Calculated properties

crystal & symmetry & system & method & remark & result & experiment \\
\hline
thiogallate-type CdAl2S4 & - & - & PBEsol & - & density 3.162 g/cm³; mean distance to the nearest neighbour 2.299 Å; lattice constant a 5.522 Å; lattice constant c 10.14 Å; mean distance from the Al site to its 4 nearest neighbours 2.263 Å & density = 3.06 g/cm³ (thiogallate), a = 5.564, c = 10.32 Å (defect chalcopyrite, 298 K) \\
Na2CsNbO4 & I-42m, No. 121 & - & r2SCAN & - & density 3.891 g/cm³; mean distance to the nearest neighbour 2.127 Å; lattice constant a 6.008 Å; lattice constant c 7.941 Å; mean distance from the Cs site to its 8 nearest neighbours 3.101 Å & - \\
KRb3Pd2H4 & Amm2, No. 38 & - & r2SCAN & - & density 3.705 g/cm³; mean distance to the nearest neighbour 2.185 Å; lattice constant a 6.021 Å; lattice constant b 6.024 Å; lattice constant c 12.66 Å; mean distance from Rb to its 5 nearest neighbours 2.994 Å & - \\
Ti3Ru2CoAl3 & P-62m, No. 189 & - & r2SCAN & - & density 6.172 g/cm³; mean distance to the nearest neighbour 2.539 Å; lattice constant a 7.077 Å; lattice constant c 3.012 Å; mean distance from the Ru site to its 11 nearest neighbours 2.714 Å & - \\
Tl2NaInF6 & I4/m, No. 87 & - & PBEsol & - & density 6.755 g/cm³; mean distance to the nearest neighbour 2.257 Å; lattice constant a 6.093 Å; lattice constant c 8.747 Å; mean distance from the Tl site to its 12 nearest neighbours 3.070 Å & - \\
Mg2CdHgZnTe5 & Cm, No. 8 & - & PBEsol & - & density 5.431 g/cm³; mean distance to the nearest neighbour 2.729 Å; lattice constant a 14.95 Å; lattice constant b 4.515 Å; lattice constant c 11.07 Å; β of the conventional cell 119.4 ° & - \\
AlB3Sb4 & R3m, No. 160 & - & r2SCAN & - & density 5.463 g/cm³; mean distance to the nearest neighbour 2.323 Å; lattice constant a 3.854 Å; lattice constant c 38.74 Å; mean distance from the Sb site to its first shell of neighbours 2.327 Å & - \\
Hf4GaSnN2 & P-6m2, No. 187 & - & r2SCAN & - & density 12.09 g/cm³; mean distance to the nearest neighbour 2.421 Å; lattice constant a 3.227 Å; lattice constant c 14.17 Å; mean distance from the Hf site to its 3 nearest neighbours 2.250 Å & - \\
In4NP3 & Cm, No. 8 & - & r2SCAN & - & density 5.139 g/cm³; mean distance to the nearest neighbour 2.363 Å; lattice constant a 13.32 Å; lattice constant b 4.014 Å; lattice constant c 6.958 Å; β of the conventional cell 100.5 ° & - \\
CrWCl6 & R-3, No. 148 & - & PBEsol & not the ground state & density 4.519 g/cm³; mean distance to the nearest neighbour 2.371 Å; lattice constant a 5.939 Å; lattice constant c 16.18 Å; mean distance from Cl to its 2 nearest neighbours 2.371 Å & - \\
Mn3Sn & Fm-3m & - & r2SCAN & not the ground state & density 7.204 g/cm³; mean distance to the nearest neighbour 2.769 Å; lattice constant a 6.394 Å; mean distance from the Sn site to its 8 nearest neighbours 2.769 Å & - \\
ordered Zn0.25Cd0.75Se & Amm2, No. 38 & - & HSE06 & - & density 5.166 g/cm³; mean distance to the nearest neighbour 2.565 Å; lattice constant a 4.275 Å; lattice constant b 10.54 Å; lattice constant c 10.25 Å; mean distance from Cd to its 4 nearest neighbours 2.654 Å & - \\
Ca2SrTi2O7 & I4/mmm, No. 139 & - & r2SCAN & - & density 4.251 g/cm³; mean distance to the nearest neighbour 2.052 Å; lattice constant a 3.869 Å; lattice constant c 19.60 Å; mean distance from the Ti site to its 6 nearest neighbours 1.944 Å & - \\
B2 YZn & - & - & PBEsol & - & density 5.867 g/cm³; mean distance to the nearest neighbour 3.050 Å; lattice constant a 3.521 Å; mean distance from the Y site to its 8 nearest neighbours 3.050 Å & a = 3.577 Å \\
BaAuSn & Imm2 & - & r2SCAN & - & density 8.536 g/cm³; mean distance to the nearest neighbour 3.067 Å; lattice constant a 4.989 Å; lattice constant b 8.258 Å; lattice constant c 8.555 Å; mean distance from the Au site to its 3 nearest neighbours 2.905 Å & - \\
PbSn2ZnTe4 & C2/m, No. 12 & - & r2SCAN & - & density 6.907 g/cm³; mean distance to the nearest neighbour 3.041 Å; lattice constant a 14.63 Å; lattice constant b 4.394 Å; lattice constant c 7.740 Å; β of the conventional cell 99.68 ° & - \\
LaInF4 & C2/c, No. 15 & - & r2SCAN & - & density 4.396 g/cm³; mean distance to the nearest neighbour 2.341 Å; lattice constant a 13.97 Å; lattice constant b 5.947 Å; lattice constant c 6.359 Å; β of the conventional cell 109.5 ° & - \\
Ta2Nb4MoW5 & I4/mmm, No. 139 & - & r2SCAN & - & density 14.43 g/cm³; mean distance to the nearest neighbour 2.790 Å; lattice constant a 4.558 Å; lattice constant c 19.37 Å; mean distance from Mo to its 8 nearest neighbours 2.792 Å; mean distance from W to its 8 nearest neighbours 2.793 Å & - \\
CsRbH2I4 & I422, No. 97 & - & r2SCAN & - & density 3.707 g/cm³; mean distance to the nearest neighbour 2.412 Å; lattice constant a 8.305 Å; lattice constant c 9.456 Å; mean distance from the Rb site to its 8 nearest neighbours 3.906 Å & - \\
HfZrRh2As2 & R3m & - & r2SCAN & - & density 9.353 g/cm³; mean distance to the nearest neighbour 2.610 Å; lattice constant a 4.282 Å; lattice constant c 20.98 Å; mean distance from the As site to its 4 nearest neighbours 2.622 Å & - \\
ordered Hf0.5Zr0.5O2 & I41/a, No. 88 & - & r2SCAN & - & density 8.248 g/cm³; mean distance to the nearest neighbour 2.061 Å; lattice constant a 5.076 Å; lattice constant c 10.43 Å; mean distance from the Zr site to its 4 nearest neighbours 2.075 Å & - \\
Li2CdSnTe3Se & Cm, No. 8 & - & HSE06 & - & density 4.726 g/cm³; mean distance to the nearest neighbour 2.636 Å; lattice constant a 8.782 Å; lattice constant b 8.945 Å; lattice constant c 7.661 Å; β of the conventional cell 124.4 ° & - \\
PtIr2CuAl4 & P4mm, No. 99 & - & r2SCAN & - & density 11.53 g/cm³; mean distance to the nearest neighbour 2.590 Å; lattice constant a 3.004 Å; lattice constant c 11.99 Å; mean distance from the Pt site to its 14 nearest neighbours 2.794 Å & - \\
Ba & Im-3m & +3% biaxial strain in the (001) plane & r2SCAN & - & density 3.386 g/cm³; mean distance to the nearest neighbour 4.442 Å; shortest distance from Ba to its first shell of neighbours 4.442 Å; longest distance from Ba to its first shell of neighbours 4.442 Å; strain normal to the (001) plane -2.529 % & unstrained Ba (Im-3m): density = 3.6 g/cm³ (298 K, from structural data) \\
CoVO3 & Cmcm, No. 63 & - & r2SCAN & - & density 3.782 g/cm³; mean distance to the nearest neighbour 1.821 Å; lattice constant a 5.312 Å; lattice constant b 9.955 Å; lattice constant c 5.243 Å; mean distance from the Co site to its first shell of neighbours 1.902 Å & - \\
Mn3VSe8 & P-3m1, No. 164 & - & r2SCAN+rVV10 & - & density 5.628 g/cm³; mean distance to the nearest neighbour 2.485 Å; lattice constant a 7.088 Å; lattice constant c 5.748 Å; mean distance from Mn to its 6 nearest neighbours 2.485 Å; mean distance from V to its 6 nearest neighbours 2.499 Å & - \\
Zr6NiGa2 & P-62m, No. 189 & - & r2SCAN & - & density 6.893 g/cm³; mean distance to the nearest neighbour 2.779 Å; lattice constant a 7.820 Å; lattice constant c 3.391 Å; mean distance from Ga to its 11 nearest neighbours 3.020 Å & - \\
TiGe3C4 & P3m1, No. 156 & - & r2SCAN & - & density 5.315 g/cm³; mean distance to the nearest neighbour 1.987 Å; lattice constant a 3.249 Å; lattice constant c 10.72 Å; mean distance from the Ge site to its 4 nearest neighbours 1.986 Å & - \\
CsScTe2 & Ama2, No. 40 & - & PBEsol & - & density 3.786 g/cm³; mean distance to the nearest neighbour 3.029 Å; lattice constant a 6.979 Å; lattice constant b 14.17 Å; lattice constant c 7.682 Å; mean distance from the Sc site to its 4 nearest neighbours 2.762 Å & - \\
PdCo8 & I4/mmm, No. 139 & - & r2SCAN & - & density 9.396 g/cm³; mean distance to the nearest neighbour 2.455 Å; lattice constant a 7.587 Å; lattice constant c 3.549 Å; mean distance from the Co site to its 12 nearest neighbours 2.518 Å & - \\
CsKScBiSe4 & P2/m, No. 10 & - & r2SCAN & - & density 5.099 g/cm³; mean distance to the nearest neighbour 2.955 Å; lattice constant a 7.316 Å; lattice constant b 4.148 Å; lattice constant c 8.301 Å; β of the conventional cell 106.5 ° & - \\
NbCuAl & P4/nmm & - & r2SCAN & - & density 6.623 g/cm³; mean distance to the nearest neighbour 2.633 Å; lattice constant a 3.287 Å; lattice constant c 8.513 Å; mean distance from the Nb site to its 14 nearest neighbours 2.947 Å & - \\